Calculated properties

HSE predicts that rhombohedral K3TaSeTe3 [R3m, no. 160] (+1.6% uniaxial strain along [1-100]) has a calculated band gap of 2.04 eV.
GGA-PBEsol predicts that tetragonal Na4GaBr5 [I4/m, no. 87] has a hole mass (harmonic mean over directions) of 0.575 m_e, a shear modulus (Hill average) of 11.05 GPa, a Young's modulus (Hill average) of 28.39 GPa, a Poisson's ratio (Hill average) of 0.285 and a longitudinal speed of sound in a polycrystal of 3.249 km/s.
r²SCAN gives orthorhombic YAgTe2 [Pmm2, no. 25] a density of 6.447 g/cm³, a mean distance to the nearest neighbour of 2.911 Å, a lattice constant a of 4.496 Å, a lattice constant b of 5.790 Å, a lattice constant c of 4.472 Å and a mean distance from the Te site to its first shell of neighbours of 3.045 Å. In the lab, YAgTe2 (trigonal, CuScS2 type, P3m1) shows a density of 6.6 g/cm³ (X-ray).
PET-OMAD-S (machine-learned potential) predicts that rhombohedral SrSnSe2 [R-3m, no. 166] has an elastic constant C44 of 41.15 GPa, a Poisson's ratio (Hill average) of 0.270, a longitudinal speed of sound in a polycrystal of 3.966 km/s, a transverse speed of sound in a polycrystal of 2.226 km/s and an elastic Debye temperature of 241.5 K.
GGA-PBEsol predicts that monoclinic TlGaCl2F4 [C2/m, no. 12] has an elastic Debye temperature of 252.6 K.
GW (G0W0 from r2SCAN) gives tetragonal CuGa3As2Te2 [P-4m2, no. 115] (+0.5% biaxial strain in the (110) plane) a calculated smallest direct gap of 0.662 eV.
GGA-PBEsol gives RhNiCu2 [Fm-3m] a largest spin moment on one atom of 0.605 μB, a Drude plasma energy (mean over directions) of 4.720 eV and a resistivity times mean free path, ρλ (mean over directions) of 7.457 10⁻¹⁶ Ω m².
PET-OMAD-S (machine-learned potential) predicts that tetragonal Mg2AuRh [P4/mmm, no. 123] has an elastic constant C44 of 76.57 GPa, a Poisson's ratio (Hill average) of 0.354, a longitudinal speed of sound in a polycrystal of 4.097 km/s, a transverse speed of sound in a polycrystal of 1.950 km/s and an elastic Debye temperature of 261.1 K.
TM gives wurtzite boron phosphide a formation energy of -0.39 eV/atom. In experiments on BP (cubic, F-43m), the formation enthalpy is -27.6 kcal/mol (298 K).
rev-vdW-DF2 predicts that Rb3TaTeSePo2 [Cm] has a volume of 41.7 Å³/atom.
PET-MAD-S 1.6 (machine-learned potential) predicts that Be2ZnSSe2 [Cmc21] has a formation energy of -0.99 eV/atom.
GGA-PBEsol gives tetragonal Au2Cu [P4/nmm, no. 129] a density of 16.74 g/cm³, a mean distance to the nearest neighbour of 2.661 Å, a lattice constant a of 2.895 Å, a lattice constant c of 10.84 Å and a mean distance from the Au site to its first shell of neighbours of 2.859 Å.
GGA-PBEsol predicts that tetragonal MoCu4Al3 [P4/mmm, no. 123] has a volume of 13.0 Å³/atom.
r2SCAN+D3(BJ)-ATM predicts that monoclinic Ba2C2Te [C2/m, no. 12] has a calculated smallest direct gap of 2.287 eV.
vdW-DF3-opt1 predicts that monoclinic VP4 (vanadium tetraphosphide) [C2/m, no. 12] has a formation energy of -0.39 eV/atom.
GFN1-xTB (tight binding) gives SiGe3 [R3m] (-1.5% biaxial strain in the (0001) plane) a volume of 23.3 Å³/atom.
GGA-PBEsol predicts that hexagonal close-packed lithium metal (remark: doubtful: the k-mesh, or the interpolation on it, may be too coarse) has a thermal expansion coefficient across the c axis at 300 K of 28.37 10⁻⁶/K and a thermal expansion coefficient along the c axis at 300 K of 49.43 10⁻⁶/K. Experiment gives Li (Im-3m) a linear thermal expansion coefficient of 46 10⁻⁶/K (298 K, CRC Handbook value). Experiment gives Li (bcc, Im-3m) a linear thermal expansion coefficient of 45 10⁻⁶/K (295 K).
HSE predicts that monoclinic ordered In0.25Al0.75As0.25Sb0.75 [Cm, no. 8] (at 1 GPa) has a calculated band gap of 1.04 eV.
HSE06+D3(BJ) gives trigonal TaWSe3Te [P3m1, no. 156] (+4.5% shear strain between [0001] and [1-100]) a density of states within about 0.2 eV of the Fermi level of 0.426 states/eV per atom, an energy relative to the unstrained cell of 2.687 meV/atom and a shear stress of 0.739 GPa.
PET-OMat-S (machine-learned potential) predicts that SrAg2P [I-4m2] has a bulk modulus of 53 GPa.
HSE gives tetragonal Sc2ZrZnN [P4/mmm, no. 123] a density of states within about 0.2 eV of the Fermi level of 0.299 states/eV per atom.
r²SCAN predicts that CdZn3Se4 [R3m] (-1.2% biaxial strain in the (11-20) plane) has an energy relative to the unstrained cell of 2.400 meV/atom and a mean in-plane stress, positive in tension of -1.331 GPa.
HSEsol predicts that ScLa2Y [P4/mmm] has a calculated band gap of 0.00 eV.
r²SCAN predicts that trigonal KLuSe2 [P-3m1, no. 164] has a lattice constant a of 4.086 Å, a lattice constant c of 7.807 Å, a density of 5.472 g/cm³, a mean distance to the nearest neighbour of 2.954 Å, a shortest distance from K to its first shell of neighbours of 3.322 Å and a longest distance from K to its first shell of neighbours of 3.322 Å.